Hf<sub>5</sub>In<sub>2</sub>Sn [I4/mmm]; SevenNet-l3i5 (machine-learned potential); cell volume per atom: 21.9 Å³/atom
C<sub>2</sub>GaMo<sub>4</sub>Si [P-6m2]; PET-MAD-S 1.6 (machine-learned potential) (remark: without LO-TO splitting); highest optical phonon frequency at Γ: 573 cm⁻¹
HfSn3O8 [Cmmm], -0.75% biaxial strain in the (100) plane; DFT-PBEsol; maximum distance from Hf to its first-shell neighbors: 2.068 Å; relative change in the (100) interplanar spacing: 0.334 %
As<sub>4</sub>CdGa<sub>4</sub>Se [R3m]; DFT-PBEsol; cell volume per atom: 23.7 Å³/atom
Ni<sub>2</sub>PtSi<sub>4</sub> [R-3m]; GFN1-xTB (tight binding); bulk modulus: 86 GPa
Cl<sub>3</sub>Na [R-3m]; GW (G0W0@PBE); computed lowest direct band-gap energy E<sub>dir</sub>: 5.350 eV
O<sub>8</sub>U<sub>3</sub> [Cmmm]; DFT-PBEsol; cell volume per atom: 14.9 Å³/atom; vs expt.: O8U3 (C222): volume = 15.08 Å³/atom (diffraction)
MgPb<sub>2</sub>SSe<sub>2</sub> [Cmc2<sub>1</sub>]; AM05; harmonic mean of the directional hole effective masses: 0.208 m₀
V4Cd5O12 [C2/c]; DFT (LDA); DOS near E<sub>F</sub> (about ±0.4 eV): 0.596 states/eV per atom; spin polarisation near the Fermi level: 89.89 %; maximum atom-resolved spin moment: 1.578 μB
OSn [Cmce], at 6 GPa; PBEsol+D3(BJ); computed lowest direct band-gap energy E<sub>dir</sub>: 1.249 eV; vs expt.: OSn (P4/nmm) at ambient pressure: smallest direct gap = 2.27 eV
AgAlPbSe<sub>4</sub> [I-4]; SCAN+rVV10; computed band gap: 0.73 eV
AgCuMgS<sub>4</sub>Si [I-4]; DFT-PBEsol; electron effective mass m*: 0.22 m₀